When Ta2W4Mo (R-3m, no. 166) (ε_[0001] = +2.4%, uniaxial) is calculated with LAK, the calculated band-gap energy is 0.0 eV.
We ran HSE06+D3 on ZrPt2Se6 (C2/m, no. 12) (+2.4% biaxial strain parallel to (001), zero out-of-plane strain) and found that its mean distance to the closest neighbouring atom is 2.531 Å, its minimum distance from Pt to its nearest neighbors is 2.468 Å and its longest Pt–neighbour distance in the first coordination sphere is 2.569 Å.
We ran BEEF-vdW on MgHg2SSe2 (P3m1, no. 156) (with the lattice vectors of MgCd2SSe2) and found that its near-Fermi-level density of states (DOS, window half-width ≈ 0.2 eV) is 0.408 states/eV per atom.
When KHgCl3 (Pm-3m, no. 221) is calculated with DFT (LDA), the near-Fermi-level density of states (DOS, window half-width ≈ 0.2 eV) is 0.129 states/eV per atom, the arithmetic mean of the Voigt and Reuss shear moduli is 10.46 GPa, the Young's modulus (Voigt–Reuss–Hill average) is 28.83 GPa, the elastic stiffness c11 is 66.55 GPa, the elastic stiffness c12 is 25.67 GPa and the elastic stiffness c44 is 6.45 GPa.
We ran DFT-r2SCAN on Y2BiO2 (I4/mmm, no. 139) (ε_[100] = +2.4%, uniaxial) and found that its volume per atom is 20 Å³ per atom.
When CsCl-type BaS (under 1.5 GPa) is calculated with DFT-r2SCAN (remark: doubtful), the harmonic average of the effective mass of holes over crystal directions is 0.475 m0.
When Ti3Re8Al (P3m1) (-3% biaxial strain in the (0001) plane) is calculated with DFT-PBEsol, the strain energy is 40.88 meV/atom and the mean biaxial stress (tension positive) is -14.46 GPa.
We ran PET-MAD-S 1.6 (machine-learned potential) on Mg8Pd2Ag4SnSi (C2/m) and found that its volume per atom is 18 Å³ per atom.
When CsNa2Bi (Fm-3m, no. 225) is calculated with DFT-PBEsol, the frequency of the lowest Γ-point optical mode (negative values denote imaginary frequencies) is 51.54 1/cm.
We ran DFT-PBEsol on BeHg3S4 (P-43m) (remark: without LO-TO splitting) and found that its highest phonon wavenumber at q = 0 (without LO–TO splitting) is 480 1/cm.
When CsRbPdC2 (P3m1) is calculated with DFT (LDA), the bulk modulus B0 is 39 GPa.
When ReSTe (F-43m, no. 216) (ε_[110] = +3%, uniaxial) is calculated with DFT-r2SCAN (remark: doubtful: the gap is so narrow that the bands may be crossed or inverted), the calculated Eg^dir is 0.577 eV.
We ran DFT-r2SCAN on Sb3Se2S2 (C2/m) and found that its ΔHf is -0.1 eV atom⁻¹.
When MnPd4Pt (C2/m) is calculated with PBEsol+SOC, the calculated band-gap energy is 0.0 eV.
When CrRuP (Pnma, no. 62) (+2.4% biaxial strain parallel to (001), zero out-of-plane strain) is calculated with PBEsol+DMFT, the largest long-lived d-shell local moment in the paramagnetic state is 3.522 μ_B and the highest instantaneous on-site magnetic moment of the d electrons is 3.760 μ_B.
We ran DFT-PBEsol on perovskite KZnF3 (Pm-3m, no. 221) ((110) plane strained biaxially by -1.2%) (remark: without LO-TO splitting) and found that its highest phonon wavenumber at q = 0 (without LO–TO splitting) is 456 1/cm. Measurements on KZnF3 (Pm-3m) find a highest zone-centre phonon of 408 cm⁻¹ (at room temperature, by infrared reflectivity, on a single crystal).